Computed values

ScNiPH in P-6m2, no. 187 / DFT (PBEsol) / intrinsic resistivity at 300 K 25.9 μΩ-cm
RbAlSi in P4/nmm, no. 129 / r2SCAN meta-GGA / intrinsic resistivity at 300 K 82.3 μΩ-cm
orthorhombic WP / DFT (PBEsol) / intrinsic resistivity at 300 K 35.0 μΩ-cm [observed: resistivity = 40 μΩ cm (orthorhombic MnP-type (B31), single crystal, 295 K, four-probe resistivity)]
rock-salt YS / DFT (PBEsol) / intrinsic resistivity at 300 K 18.9 μΩ-cm
LiAl3 in P4/mmm / r2SCAN meta-GGA / intrinsic resistivity at 300 K 6.7 μΩ-cm
MgRhH in I4/mmm, no. 139 / r2SCAN meta-GGA / intrinsic resistivity at 300 K 10.4 μΩ-cm
La2CI in P63/mmc / r2SCAN meta-GGA / intrinsic resistivity at 300 K 80.0 μΩ-cm
SrThAu2Ge2 in P-3m1, no. 164 / DFT (PBEsol) / intrinsic resistivity at 300 K 69.5 μΩ-cm
ZrZnGa in P4/nmm / DFT (PBEsol) / intrinsic resistivity at 300 K 16.7 μΩ-cm
SrCu2Si2 in I4/mmm, no. 139 / r2SCAN meta-GGA / intrinsic resistivity at 300 K 10.1 μΩ-cm
VSiAs in P4/nmm, no. 129 / DFT (PBEsol) / intrinsic resistivity at 300 K 26.7 μΩ-cm
Ca2GaGe in Amm2, no. 38 / r2SCAN meta-GGA / intrinsic resistivity at 300 K 36.9 μΩ-cm
Ta3Sb in Pm-3n, no. 223 / r2SCAN meta-GGA / intrinsic resistivity at 300 K 63.5 μΩ-cm
HoAl3 in Pm-3m, no. 221 / r2SCAN meta-GGA / intrinsic resistivity at 300 K 7.6 μΩ-cm
LaNiSi in I41md, no. 109 / r2SCAN meta-GGA / intrinsic resistivity at 300 K 116.4 μΩ-cm
Hf2GeP in P63/mmc, no. 194 / DFT (PBEsol) / intrinsic resistivity at 300 K 58.1 μΩ-cm